First-principles data

| crystal | symmetry | case | method | remark | result | experiment |
|---|---|---|---|---|---|---|
| Cs2CuF6 | Fm-3m, cubic | -1.5% equibiaxial strain in (001) | rSCAN | - | highest spin magnetic moment among all atomic sites 0.553 μ_B | - |
| GaInSeTe | Amm2, orthorhombic | - | PW91 | doubtful: it includes the strain energy of another functional's geometry | E − E(Fmmm ordering) -2.248 meV/atom | - |
| Bi2MnO6Sn | Cm, monoclinic | - | LDA | doubtful: it includes the strain energy of another functional's geometry | E_f -1.38 eV/atom | - |
| alpha-quartz silicon(IV) oxide | P3_221, trigonal | +3.6% equibiaxial strain in (0001) | PBEsol | - | electron band mass 0.51 m0 | SiO2 (amorphous): electron mass 0.5 m_e (film, tunnelling effective mass, thermally grown thin oxide, Fowler-Nordheim tunnelling) |
| indium(II) sulfide | P6_3/mmc, hexagonal | - | PBE+D3(BJ) | - | bulk modulus B 31 GPa | - |
| GeHfNiSi | Pm, monoclinic | +2.4% equibiaxial strain in (001) | PBE | - | maximum distance from Si to its first-shell neighbors 2.469 Å; strain component in the direction normal to (001) -2.337 % | - |
| ZrV6Ge4Si2 | P6/mmm | - | PBE | - | magnetic moment per atom 0.00 μ_B/atom | - |
| O4TiW | I-4m2, tetragonal | +1.5% equibiaxial strain in (001) | PBE | - | volume per atom 11.4 Å³/atom | - |
| C15 Co2Zr | - | spins antiparallel between neighbouring (001) planes | PBE | - | volume per atom 13.6 Å³/atom | Co2Zr (Fd-3m): volume 13.89 Å³/atom (diffraction) |
| BiS6Sb3 | - | freestanding sheet | HSE06@PBE | - | valence band maximum below the vacuum level 6.15 eV | - |
| AuCu2In | F-43m, cubic | at p = 4 GPa | PBEsol | - | density of states within about 0.2 eV of the Fermi energy 0.258 states/eV per atom; Fermi velocity averaged over the Fermi surface 12.96 10⁵ m/s | - |
| FeMn2Te3 | R-3c, rhombohedral | -1.5% equibiaxial strain in (0001) | PBEsol | - | strain component in the direction normal to (0001) 0.726 % | - |
| AuScSe2 | I4_1/amd, tetragonal | fixed AgScSe2 cell | PBE | - | mean nearest-neighbour distance 2.745 Å; average Au-site bond length (4 nearest neighbors) 2.757 Å | - |
| Al4AsP2Sb | Pmm2, orthorhombic | - | PBE | - | E_f -0.46 eV/atom | - |
| HfO6Pb2Ti | P4/mmm, tetragonal | - | PBE | - | volume per atom 13.4 Å³/atom | - |
| O3-NaS2V | - | - | PET-OMat-S (machine-learned potential) | not the ground state; without LO-TO splitting | highest Γ-point phonon frequency 294 cm⁻¹ | - |
| CsInOS | Pmm2 | - | MACE-MPA-0 (machine-learned potential) | - | lowest zone-centre optic mode frequency (negative when imaginary) 22.24 cm⁻¹ | - |
| TiPd | R-3m | - | AM05 | - | E_f -0.36 eV/atom | - |
| CoFe | Cmmm, orthorhombic | -3% equibiaxial strain in (001) | revPBE | - | density of states within about 0.2 eV of the Fermi energy 0.797 states/eV per atom; spin polarisation near the Fermi level -61.53 %; highest spin magnetic moment among all atomic sites 2.629 μ_B; elastic strain energy 27.54 meV/atom; average in-plane stress (σ_xx + σ_yy)/2 (tensile > 0) -13.47 GPa | unstrained CoFe (Pm-3m): ordered moment 2.8 μB (for Fe, ordered alloy, approximate, neutron diffraction and magnetization) |
| beta-Sn3N4 | P63/m | - | HSEsol | - | calculated electronic band gap 1.31 eV | Sn3N4 (γ, spinel, Fd-3m): band gap 1.6 eV (direct, approximate) |
| ordered Rb0.6Na0.4Br | I4/mmm, tetragonal | +3% equibiaxial strain in (001) | PBE | - | elastic strain energy 5.908 meV/atom; average in-plane stress (σ_xx + σ_yy)/2 (tensile > 0) 0.764 GPa | - |
| AsLi2NPb | P4/mmm, tetragonal | - | PET-OMAD-S (machine-learned potential) | - | bulk modulus B 60 GPa | - |
| siderite (iron(II) carbonate) | - | -1% equibiaxial strain in (11-20) | SevenNet-0 (machine-learned potential) | - | volume per atom 10.1 Å³/atom | unstrained FeCO3 (R-3c): volume 9.77 Å³/atom (diffraction) |
| N7Sc4Y3 | C2/m, monoclinic | ordered, space group C2/m, 48% unlike pairs | r2SCAN | - | cell length a 14.44 Å; unit-cell parameter b 3.315 Å; unit-cell parameter c 8.106 Å; mass density 5.022 g/cc; mean nearest-neighbour distance 2.280 Å; β angle of the conventional unit cell 111.9 ° | - |
| SnZrTiS6 | - | sheet | PBE | - | valence band maximum below the vacuum level 6.44 eV | - |
| half-Heusler BiLuNi | F-43m, cubic | -1% equibiaxial strain in (001) | PBE | - | lowest zone-centre optic mode frequency (negative when imaginary) 121.4 cm⁻¹ | - |
| Cl6Cu2Re | R-3, rhombohedral | - | r2SCAN+rVV10 | not the ground state | volume per atom 21.2 Å³/atom | - |
| Na3As-type trirubidium antimonide | - | -2.4% equibiaxial strain in (0001) | PBE0@PBE | doubtful: the step to a band edge, which was taken from another method's bands, may not hold here | calculated electronic band gap 1.29 eV | Rb3Sb (cubic): band gap 1.0 eV (p-type) |
| Rb3Se4Ta | I-42m, tetragonal | - | PW91 | doubtful: it includes the strain energy of another functional's geometry | E_f -1.10 eV/atom | - |
| Ti2PdCu | Pmm2 | - | EAM (force field) | - | volume per atom 15.8 Å³/atom | - |
| ordered Cd0.75Hg0.25Te | Cm, monoclinic | - | Stillinger-Weber (force field) | - | volume per atom 33.9 Å³/atom | - |
| LuO7Si2Y | C2/m, monoclinic | - | vdW-DF-cx | doubtful: it includes the strain energy of another functional's geometry | E − E(C2 ordering) 0.140 meV/atom | - |